First-principles data

When a sheet of GeSb2Se2Te2 is calculated with PBE0@PBE (remark: doubtful), the conduction band minimum below the vacuum level is 4.6 eV.
We ran WC on Al7CoTi4 in Pmmm, #47 (remark: not the ground state) and found that its magnetic moment is 0.1 μB per atom.
When rubidium nickel chloride in P63/mmc, #194 (-2.25% isotropic strain within the (0001) plane) is calculated with DFT (PBE), the largest local magnetic moment (spin contribution) is 1.479 μB, the total energy per atom referenced to zero strain is 3.188 meV/atom and the avg. in-plane stress (+ = tension) is -0.926 GPa. In experiments on unstrained RbNiCl3 (P63/mmc), the ordered moment is 1.3 μB (for Ni, neutron diffraction).
We ran PET-OMat-S (machine-learned potential) on WCuO3 in Pm-3m, #221 (remark: without LO-TO splitting) and found that its highest optical phonon frequency at Γ is 651 cm^-1.
When Sc4ZnCdO8 in F-43m, #216 (sheared by +4.5% between the [110] and [001] axes) is calculated with DFT (r2SCAN), the average nearest-neighbor distance ⟨dNN⟩ is 2.082 Å, the minimum first-shell coordination distance d_min of O is 2.030 Å and the maximum first-shell bond length around oxygen is 2.170 Å.
When SiGe in R3m, #160 (+1.6% isotropic strain within the (0001) plane) is calculated with DFT (PBEsol), the volume per atom is 22 A^3/atom.
When rhodium dioxide in Fm-3m, #225 is calculated with BLYP, the volume per atom is 10 A^3/atom.
We ran MACE-MPA-0 (machine-learned potential) on WAg in Pm-3m and found that its volume per atom is 17 A^3/atom.
When CuAl in Fd-3m, #227 is calculated with PET-MAD-S 1.6 (machine-learned potential), the total-energy difference E − E(ordered R-3m) is 43.12 meV/atom.
When MnN2O6 in Pa-3, #205 ([111] axis strained uniaxially by +1%) is calculated with PET-OMat-S (machine-learned potential), the volume per atom is 13 A^3/atom. When unstrained MnN2O6 (Pa-3) is measured, the volume is 11.85 Å³/atom (diffraction).
When Zn4CdTe5 in I-4m2, #119 (pressurized to 6 GPa) is calculated with DFT (PBEsol), the lattice parameter along the a axis is 4.201 Å, the lattice constant c is 29.93 Å, the D_calc is 6.364 g/cm3, the average nearest-neighbor distance ⟨dNN⟩ is 2.564 Å, the minimum first-shell coordination distance d_min of Te is 2.545 Å and the maximum first-shell bond length around tellurium is 2.702 Å.
When TiAl2BaO6 in I-42m, #121 is calculated with DFT (PBE), the D_calc is 5.118 g/cm3, the average nearest-neighbor distance ⟨dNN⟩ is 1.983 Å, the lattice parameter along the a axis is 5.438 Å, the lattice constant c is 7.355 Å and the average distance from the Ba site to its 20 nearest neighbors is 2.955 Å.
We ran HSE06@PBE on CaSr2Cl6 in I4/mmm, #139 (in the unit cell of Ba2CaCl6) and found that its theoretical energy band gap is 4.9 eV.
We ran DFT (PBE) on In2ZrN2S2 in P-6m2 and found that its volume per atom is 18 A^3/atom.
When MoTi2HfO8 in Cmmm, #65 is calculated with DFT (PBEsol), the magnetic moment is 0.2 μB per atom.
When MoRuCN in P-6m2, #187 (pressurized to 6 GPa) is calculated with DFT (PBE), the theoretical energy band gap is 0.0 eV.